Simulation summary

## PdPtSi2 (Pmc21)
GGA-PBEsol results
a-axis length: 3.541 Å
cell length b: 6.009 Å
unit cell dimension c: 5.555 Å
calculated density: 10.05 g/cc
average nearest-neighbor distance: 2.428 Å
shortest bond length from Pt to its first coordination sphere: 2.415 Å

## ordered In0.75Ga0.25Se0.5S0.5 (P3m1), -1.5% isotropic strain within the (0001) plane
PBE+D3(BJ) results
a-axis length: 3.827 Å
unit cell dimension c: 16.46 Å
calculated density: 5.063 g/cc
average nearest-neighbor distance: 2.539 Å
shortest bond length from Se to its first coordination sphere: 2.495 Å
first-shell Se bond distance (max.): 2.616 Å

## 1T-tantalum diselenide (P-3m1), -2% isotropic strain within the (0001) plane
PBE+D3(BJ) results
a-axis length: 3.371 Å
unit cell dimension c: 6.216 Å
calculated density: 9.196 g/cc
average nearest-neighbor distance: 2.585 Å
shortest bond length from Ta to its first coordination sphere: 2.585 Å
first-shell Ta bond distance (max.): 2.585 Å
observed: unstrained TaSe2 (1T, P-3m1): a = 3.477, c = 6.272 Å, density = 8.569 g/cm³

## Sn5Ge (Cm), +1.2% biaxial strain in the (010) plane
GGA-PBEsol results
a-axis length: 23.76 Å
cell length b: 4.592 Å
unit cell dimension c: 7.786 Å
calculated density: 5.549 g/cc
average nearest-neighbor distance: 2.739 Å
shortest bond length from Ge to its first coordination sphere: 2.673 Å

## Sb2SeTe2, sheet
GGA-PBE results
a-axis length: 4.232 Å
average nearest-neighbor distance: 3.007 Å
thickness d from the bottommost to the topmost atom: 7.094 Å
shortest bond length from Se to its first coordination sphere: 3.039 Å
first-shell Se bond distance (max.): 3.039 Å

## BiCa2H (P-6m2), under 6 GPa pressure
r²SCAN results
a-axis length: 4.929 Å
unit cell dimension c: 5.758 Å
calculated density: 3.977 g/cc
average nearest-neighbor distance: 2.846 Å
Bi-site bond length averaged over the 5 nearest neighbours: 2.859 Å

## Co10Nd4EuAs10 (I4/mmm)
PBE+U results
a-axis length: 4.047 Å
unit cell dimension c: 51.68 Å

## Fe4MgBa2Si4 (Cmcm)
GGA-PBE results
a-axis length: 10.44 Å
cell length b: 6.979 Å
unit cell dimension c: 11.20 Å

## AlBP2 (P-3m1)
PBE+D3(BJ) results
a-axis length: 3.252 Å
unit cell dimension c: 13.12 Å
calculated density: 2.758 g/cc
average nearest-neighbor distance: 2.090 Å

## L12 Fe3Pt
GGA-PBE results
a-axis length: 3.746 Å
calculated density: 11.46 g/cc
average nearest-neighbor distance: 2.649 Å
observed: a = 3.727 Å (Cu3Au type (L1_2))

## Mo2WHfN4 (P2/m), under 8 GPa pressure
GGA-PBE results
a-axis length: 4.953 Å
cell length b: 2.896 Å
unit cell dimension c: 5.746 Å
calculated density: 12.30 g/cc
average nearest-neighbor distance: 2.182 Å
shortest bond length from N to its first coordination sphere: 2.165 Å

## W3ZrSi4 (Pmm2)
GGA-PBEsol results
a-axis length: 3.098 Å
cell length b: 7.625 Å
unit cell dimension c: 5.182 Å
calculated density: 10.24 g/cc
average nearest-neighbor distance: 2.542 Å
shortest bond length from W to its first coordination sphere: 2.484 Å

## In2GaAs3 (P3m1)
GGA-PBEsol results
a-axis length: 4.195 Å
unit cell dimension c: 20.78 Å
calculated density: 5.497 g/cc
average nearest-neighbor distance: 2.553 Å

## GaScS3 (P3m1)
PBE+D3(BJ) results
a-axis length: 3.688 Å
unit cell dimension c: 8.885 Å
calculated density: 3.345 g/cc
average nearest-neighbor distance: 2.350 Å
first-shell S bond distance (max.): 2.483 Å

## Lu2Ni3Si5 (Ibam)
GGA-PBE results
a-axis length: 9.563 Å
cell length b: 10.95 Å
unit cell dimension c: 5.613 Å
calculated density: 7.531 g/cc
average nearest-neighbor distance: 2.384 Å
shortest bond length from Si to its first coordination sphere: 2.240 Å
observed: a = 9.604, b = 11.014, c = 5.512 Å (powder, X-ray diffraction, on the paper's own axes)

## Ta2O4S (C2/m)
GGA-PBEsol results
a-axis length: 8.382 Å
cell length b: 7.327 Å
unit cell dimension c: 5.954 Å
calculated density: 5.224 g/cc
average nearest-neighbor distance: 1.964 Å
angle β between the conventional lattice vectors a and c: 127.2 degrees

## Zn7S4Se3 (R3m)
GGA-PBEsol results
a-axis length: 3.873 Å
unit cell dimension c: 66.46 Å
calculated density: 4.748 g/cc
average nearest-neighbor distance: 2.354 Å
shortest bond length from Se to its first coordination sphere: 2.405 Å
first-shell Se bond distance (max.): 2.441 Å

## CuAu-ordered Al0.5Ga0.5N (P-4m2), +2% isotropic strain within the (001) plane
GGA-PBEsol results
a-axis length: 3.205 Å
unit cell dimension c: 4.322 Å
calculated density: 4.665 g/cc
average nearest-neighbor distance: 1.920 Å
shortest bond length from Al to its first coordination sphere: 1.906 Å
first-shell Al bond distance (max.): 1.906 Å

## ordered Hf1.5Zr1.5O (C2), -1% isotropic strain within the (001) plane
GGA-PBEsol results
a-axis length: 9.508 Å
cell length b: 5.492 Å
unit cell dimension c: 5.158 Å
calculated density: 10.37 g/cc
average nearest-neighbor distance: 2.221 Å
shortest bond length from O to its first coordination sphere: 2.207 Å

## TiWO4 (Cmmm)
r²SCAN results
a-axis length: 6.620 Å
cell length b: 6.854 Å
unit cell dimension c: 2.855 Å
calculated density: 7.582 g/cc
average nearest-neighbor distance: 1.970 Å
shortest bond length from O to its first coordination sphere: 1.952 Å

## ScAu2FeO4 (C2/m), -0.5% biaxial strain in the (001) plane
r²SCAN results
a-axis length: 5.455 Å
cell length b: 3.127 Å
unit cell dimension c: 12.25 Å
calculated density: 8.879 g/cc
average nearest-neighbor distance: 2.055 Å
shortest bond length from Fe to its first coordination sphere: 2.055 Å

## ordered In0.75Ga0.25Te (Cmmm)
GGA-PBEsol results
a-axis length: 8.554 Å
cell length b: 12.16 Å
unit cell dimension c: 4.319 Å
calculated density: 6.837 g/cc
average nearest-neighbor distance: 3.019 Å

## SnHfGe4Si2O16 (C2/m)
GGA-PBEsol results
a-axis length: 8.876 Å
cell length b: 5.833 Å
unit cell dimension c: 10.01 Å
calculated density: 6.412 g/cc
average nearest-neighbor distance: 1.868 Å
angle β between the conventional lattice vectors a and c: 115.9 degrees

## VNb3C2 (P3m1)
GGA-PBE results
a-axis length: 3.092 Å
unit cell dimension c: 9.717 Å
calculated density: 7.301 g/cc
average nearest-neighbor distance: 2.149 Å
shortest bond length from V to its first coordination sphere: 2.074 Å
first-shell V bond distance (max.): 2.074 Å